First-principles data

HfSSe, nanosheet, biaxial strain ε_∥ = +0.5%
functional: DFT-PBEsol
nearest-neighbor distance averaged over all atoms: 2.572 Å
geometric thickness (center to center of the outermost atoms): 2.993 Å
shortest S nearest-neighbour distance: 2.527 Å
maximum first-shell bond length around sulfur: 2.527 Å

monoclinic ordered Ge1.5Sn1.5N4 [Pm], uniaxial [001] strain of -2%
functional: PET-OMat-S (machine-learned potential)
cell volume per atom: 15 Å³ per atom

orthorhombic Ba3Ti2SnO9 [Cmmm]
functional: SevenNet-0 (machine-learned potential)
remark: without LO-TO splitting
top zone-centre optical mode: 678 1/cm

Be3ZnSe4 [P3m1]
functional: DFT-PBEsol
cell volume per atom: 18 Å³ per atom

trigonal Ti2TaCu3 [P3m1], pressure: 5 GPa
functional: DFT-PBEsol
cell volume per atom: 14 Å³ per atom

tetragonal Sn2PbSi [P-4m2], in the Sn2GeSi lattice
functional: DFT-PBEsol
DOS near E_F (about ±0.2 eV): 0.083 states/eV per atom

Ge3Si8C [Cm], -3% uniaxial strain along [100]
functional: PET-OMAD-S (machine-learned potential)
E_strain: 4.786 meV/atom
σ (uniaxial, tension positive): -2.557 GPa

orthorhombic WVO4 [Pmn2_1], +3% biaxial strain parallel to (010)
functional: DFT-PBE
unit-cell edge length a: 2.923 Å
lattice constant b: 9.243 Å
lattice parameter c: 4.937 Å
ρ_calc: 7.438 g/cc
nearest-neighbor distance averaged over all atoms: 1.947 Å
shortest V nearest-neighbour distance: 1.923 Å

rhombohedral Cu2F3 [R-3c]
functional: DFT-PBEsol
ρ_calc: 5.327 g/cc
nearest-neighbor distance averaged over all atoms: 2.061 Å
unit-cell edge length a: 5.241 Å
lattice parameter c: 14.47 Å
average distance from the Cu site to its 6 nearest neighbors: 2.113 Å

rhombohedral FeCl2 [R-3m], +1.5% biaxial strain parallel to (0001)
functional: LDA (VWN)
magnetic moment: 1.3 μB/atom
experiment: unstrained FeCl2 (R-3m): saturation moment per atom 1.467 μB (single crystal, in a saturating field, 4.2 K, saturation magnetisation above the metamagnetic transition)

SnPtS4, nanosheet, in the SnPtSe4 lattice
functional: DFT-HSE06
calculated electronic band gap: 2.3 eV

hexagonal RuMoCN [P-6m2]
functional: PET-OMat-S (machine-learned potential)
ΔE_f: 0.2 eV/atom

tetragonal CuNiSn [I4/mmm]
functional: PET-OMat-S (machine-learned potential)
incompressibility: 119 GPa

Pt3Zn3Ga2 [Pm]
functional: PET-OMat-S (machine-learned potential)
minimum optical phonon frequency ω_min at the Γ point (imaginary modes negative): 45.59 1/cm

trigonal Cd5HgTe6 [P3m1]
functional: DFT-PBEsol
remark: doubtful: the gap is so narrow that the bands may be inverted
hole effective mass m_h* harmonically averaged over directions: 0.093 m_e

CoNiSi2 [P4/mmm], on the lattice of CoPtSi2
functional: DFT-PBE
magnetic moment: 0.1 μB/atom

hexagonal GaVTe4 [P-6m2]
functional: DFT (LDA)
magnetic moment: 0.1 μB/atom

trigonal TaCSi [P3_212]
functional: DFT-r2SCAN
ΔE_f: 0.4 eV/atom

VSeTe, nanosheet
functional: DFT (LDA)
largest atomic spin magnetic moment: 0.605 μB

hexagonal NbMoS2Se2 [P-6m2], -1.5% biaxial strain parallel to (0001)
functional: GFN1-xTB (tight binding)
remark: doubtful: it relaxed to a cell whose proportions differ from the given one's by over 8%
DOS near E_F (about ±0.2 eV): 0.857 states/eV per atom
E_strain: 3.671 meV/atom
mean in-plane stress σ_∥ (positive = tensile): -2.384 GPa

rock-salt CaO [Fm-3m]
functional: PW91
calculated E_g (direct): 4.079 eV
experiment: smallest direct gap 6.88 eV (NaCl structure, 2 K, at X)

rhombohedral Li2F3 [R-3c]
functional: DFT-PBEsol
cell volume per atom: 9 Å³ per atom

monoclinic MoTiSe3Te [P2_1/m]
functional: rev-vdW-DF2
DOS near E_F (about ±0.4 eV): 0.347 states/eV per atom

orthorhombic ordered In0.25Ga0.25Al0.5P [Pmm2]
functional: DFT-PBEsol
calculated electronic band gap: 1.4 eV

BaCaRuO4 [I4mm], -2% biaxial strain in the (001) plane
functional: DFT-PBEsol
cell volume per atom: 13 Å³ per atom

rhombohedral GaFeO3 [R32], +1.2% biaxial strain parallel to (11-20)
functional: DFT-PBE
remark: not the ground state
unit-cell edge length a: 5.142 Å
lattice parameter c: 13.91 Å
ρ_calc: 5.491 g/cc
nearest-neighbor distance averaged over all atoms: 1.967 Å
shortest Ga nearest-neighbour distance: 1.951 Å
maximum first-shell bond length around gallium: 2.142 Å
experiment: unstrained GaFeO3 (phase not stated): density 5.53 g/cm³ (Ga(2-x)Fe(x)O3 with x about 1, orthorhombic)

rhombohedral ordered AlP0.4As0.6 [R3m]
functional: GW (G₀W₀@PBE)
calculated electronic band gap: 2.0 eV

monoclinic PtP2 [C2/c], in the NiP2 lattice
functional: TPSS
remark: doubtful: the gap is so narrow that the bands may be crossed or inverted
calculated electronic band gap: 0.1 eV

A15 Mo3Os [Pm-3n]
functional: TPSS
DOS near E_F (about ±0.2 eV): 1.047 states/eV per atom

SnSi2N4 [P21/m]
functional: HSE06@PBE
calculated E_g (direct): 3.779 eV

tetragonal ordered Ba0.5Sr0.5TiO3 [P4mm], +3% (001) biaxial strain, out-of-plane dimension fixed
functional: AM05
calculated E_g (direct): 2.139 eV
experiment: Ba0.5Sr0.5TiO3 (alloy, Pm-3m): smallest direct gap 3.96 eV (film, optical transmittance)

K2NaAlF6 [Fm-3m]
functional: DFT-r2SCAN
minimum optical phonon frequency ω_min at the Γ point (imaginary modes negative): 64.37 1/cm
mean high-frequency relative permittivity: 1.946
zero-frequency electronic refractive index (directional average): 1.395
birefringence n_∥ − n_⊥ relative to the optic axis: 0.000
experiment: refractive index 1.376 (elpasolite, at 589 nm)